We ran LDA on VWS3Se (P3m1, #156) and found that its net magnetization is 0.00 μB per atom.

When KCuVN2 (P-4m2, #115) (-2% [110] uniaxial strain) is calculated with PBE, the net magnetization is 0.17 μB per atom.

We ran PBE on TiMo2NbO8 (C2/m, #12) (remark: not the ground state) and found that its net magnetization is 0.23 μB per atom.

We ran PBEsol on Sc2TiBiO6 (R3, #146) (biaxially strained by +0.8% in the (11-20) plane) and found that its net magnetization is 0.10 μB per atom.

Experimentally, CrTe2 (P-3m1) has a saturation moment per atom of 0.7 μB (magnetisation). When 1T-CrTe2 (P-3m1) is calculated with rVV10, the net magnetization is 0.82 μB per atom.

We ran PBEsol on cubic perovskite RbMnF3 (lattice fixed to that of KMnF3) and found that its net magnetization is 0.00 μB per atom.

We ran PW91 on Li8VO6 (R-3, #148) (biaxially strained by +0.75% in the (0001) plane) and found that its net magnetization is 0.07 μB per atom.

We ran r2SCAN on MnRuCo2Pt2Ni2 (P4/mmm) (-2.4% biaxial strain in the (001) plane) and found that its net magnetization is 1.32 μB per atom.

When PdNi6 (Immm, #71) (biaxially strained by +0.8% in the (010) plane) is calculated with revPBE, the net magnetization is 0.62 μB per atom.

When ordered CsCuCl1.5I1.5 (Cm, #8) is calculated with LAK, the net magnetization is 0.17 μB per atom.

We ran WC on a two-dimensional structure of CeTe3 (in-plane strain: +2%, biaxial) and found that its net magnetization is 0.16 μB per atom.

When Fe0.5Ni0.5 (alloy, Fm-3m) is measured, the saturation moment per atom is 1.56 μB (single crystal, 300 K, disordered, volume magnetization). We ran r2SCAN on FeNi (R-3m, #166) and found that its net magnetization is 1.71 μB per atom.

We ran PBE+U on KNiVF6 (Imma, #74) and found that its net magnetization is 0.00 μB per atom.

We ran RPBE on MnCdO2 (P4/mmm, #123) (remark: not the ground state) and found that its net magnetization is 1.24 μB per atom.

When LaFe3Sn2 (P6/mmm, #191) (biaxially strained by +1.6% in the (0001) plane) is calculated with RPBE, the net magnetization is 1.04 μB per atom.

We ran r2SCAN on Sn5ZrMn4O15 (Cmm2, #35) and found that its net magnetization is 0.64 μB per atom.